Calculated properties

| Compound | Symmetry | Theory | Remark | Energy of formation [eV/atom] | experiment |
|---|---|---|---|---|---|
| In$_{6}$P$_{3}$As$_{2}$Sb | P$\bar{4}$m2 | PBE | doubtful: it includes the strain energy of another functional's geometry | -0.18 | - |
| Zr$_{5}$C$_{2}$N$_{3}$ | R$\bar{3}$m | r2SCAN | - | -1.67 | - |
| ReWS3Se | P3m1 | PBE+D3(BJ) | - | -0.57 | - |
| Sb$_{8}$Te$_{9}$ | R$\bar{3}$m | PBE+D3(BJ) | - | -0.11 | - |
| Ni$_{2}$InSb | P2$_{1}$ | PET-OMat-S (machine-learned potential) | doubtful: it relaxed to a cell whose proportions differ from the given one's by over 8% | -0.02 | - |
| B2 LiAg | - | SevenNet-l3i5 (machine-learned potential) | - | -0.22 | - |
| In3AlGa2S3Se3 | Cm | r2SCAN | doubtful: it includes the strain energy of another functional's geometry | -0.71 | - |
| Cu3Pt | Fm-3m | PBE | - | -0.09 | Cu3Pt (Pm-3m): formation enthalpy -43.2 kJ/mol |